Calculated properties

compound & symmetry & case & functional & remark & result & experimental value \\
\hline
Sr2ZrTiO6 & P4/mmm & - & PBE0 & - & calculated E_g 4.67 eV & - \\
SnSiGe2 & P63mc & biaxially strained by -0.8% in the (0001) plane & PBEsol & - & mean density of states in a window of roughly ±0.2 eV centred on E_F 0.051 states/eV per atom; E_strain 1.619 meV atom⁻¹; average in-plane normal stress (+ tensile, − compressive) -1.224 GPa & - \\
MnZnTiO4 & Imma & [001] axis strained uniaxially by -0.75% & PBE & - & calculated E_g 0.00 eV & - \\
lithium hexafluorophosphate (LiPF6) & R-3 & - & PBEsol & - & a-axis lattice constant 4.916 Å; cell length c 12.67 Å; theoretical density 2.854 g/cc; average nearest-neighbor distance 1.677 Å & a = 4.932, c = 12.65 Å (rhombohedral, hexagonal axes), density 2.84 g/cm³ \\
AgCuHgI4 & P222 & - & GFN1-xTB (tight binding) & - & orientationally averaged effective hole mass (harmonic average) 1.568 mₑ; Voigt–Reuss–Hill shear modulus 8.65 GPa; VRH-averaged elastic modulus E 22.24 GPa & - \\
silica (SiO2) & C2 & biaxially strained by +1% in the (001) plane & Tersoff (force field) & - & E_strain 1.118 meV atom⁻¹; average in-plane normal stress (+ tensile, − compressive) 0.966 GPa & - \\
SnSSe & - & sheet & LDA & - & calculated E_g 0.86 eV & - \\
rock-salt LaSb & Fm-3m & - & PBEsol & - & volume per atom 33.5 Å³/atom & volume 34.35 Å³/atom (diffraction) \\
NaTmO2 & I41/amd & biaxially strained by +3% in the (001) plane & MACE-MPA-0 (machine-learned potential) & - & E_strain 16.27 meV atom⁻¹; average in-plane normal stress (+ tensile, − compressive) 6.265 GPa & - \\
tetragonal PTO & P4mm & [110] axis strained uniaxially by +1.5% & GLLB-SC & - & calculated E_g 3.09 eV & - \\
CdHg2Se3 & P3m1 & - & PBE & doubtful & elastic stiffness c13 29.22 GPa; elastic stiffness c33 70.90 GPa & - \\
Li6PbO5 & I4mm & - & MACE-MPA-0 (machine-learned potential) & - & elastic stiffness c44 32.09 GPa; polycrystalline Poisson's ratio ν (Hill average) 0.282; longitudinal wave speed c_L in a polycrystal 5.698 km/s; aggregate shear-wave velocity V_S 3.142 km/s; Θ_D (elastic) 477.2 K & - \\